Simulation summary

Compound, Symmetry, System, experimental value, Theory, Result
orthorhombic mercury(II) selenide, "Cmc21, #36", -, HgSe (F-43m): volume = 27.98 Å³/atom (diffraction), DFT (LDA), mean atomic volume 28 Å³/atom
SrCaZnGa, F-43m, -, -, DFT-HSE06, softest optical mode frequency at q = 0 (negative if unstable) 67.21 cm^-1
Mn2PtB2, Cmmm, -, -, DFT-HSE06, E_form -0.4 eV atom⁻¹
In4PN2Sb, P-4m2, -, -, DFT-r2SCAN, a 3.902 Å; lattice constant c 11.58 Å; crystal density 6.025 g/cm^3; mean nearest-neighbour distance 2.341 Å
CaSiN2, I-42d, -, "CaSiN2 (Pbca): volume = 12.11 Å³/atom (150 K, diffraction)", DFT-PBEsol, mean atomic volume 12 Å³/atom
trigonal Hf2PtS6, "P-3m1, #164", +2% strain applied along the [11-20] axis, -, r²SCAN50+SOC, computed minimum vertical band gap 4.516 eV
SrCuGe, P63/mmc, +0.8% biaxial strain in the (11-20) plane, -, PET-MAD-S 1.6 (machine-learned potential), mean atomic volume 23 Å³/atom
rhombohedral Ba2PdRh, "R3m, #160", +2.25% strain applied along the [1-100] axis, -, DFT-PBEsol, DOS near EF (about ±0.2 eV) 0.714 states/eV per atom; average electron speed at the Fermi level 2.535 10⁵ m/s; strain-induced change in total energy 2.636 meV atom⁻¹; longitudinal stress in uniaxial tension (+) or compression (−) 1.020 GPa
delafossite CoO2Pd, -, -1.2% equibiaxial strain in (0001), -, DFT-r2SCAN, mean atomic volume 10 Å³/atom
orthorhombic titanium(IV) selenide, "Pbcn, #60", -1.6% equibiaxial strain in (001), -, DFT-PBEsol, strain-induced change in total energy 4.524 meV atom⁻¹; mean biaxial stress (tension positive) -2.212 GPa
tetragonal CoSiTa4, "I422, #97", -0.8% strain applied along the [110] axis, -, HSE03+SOC, DOS near EF (about ±0.2 eV) 0.721 states/eV per atom; strain-induced change in total energy 1.040 meV atom⁻¹; longitudinal stress in uniaxial tension (+) or compression (−) -2.627 GPa
monoclinic ordered TaGe0.75Sn0.25, "Pm, #6", -, -, DFT-HSE06, DOS near EF (about ±0.2 eV) 0.415 states/eV per atom
hexagonal AlC2SnV4, "P-6m2, #187", -, -, DFT-PBEsol, E_form -0.5 eV atom⁻¹
hexagonal Cu2Ga3La, "P6/mmm, #191", -, -, DFT-PBEsol, a 5.362 Å; lattice constant c 4.071 Å; crystal density 7.784 g/cm^3; mean nearest-neighbour distance 2.647 Å
CsCl-type ruthenium monosilicide, -, -, -, MS0, DOS near EF (about ±0.4 eV) 0.135 states/eV per atom
monoclinic Co4LuY3, "Cm, #8", under 5 GPa, -, DFT-r2SCAN, computed band gap 0.0 eV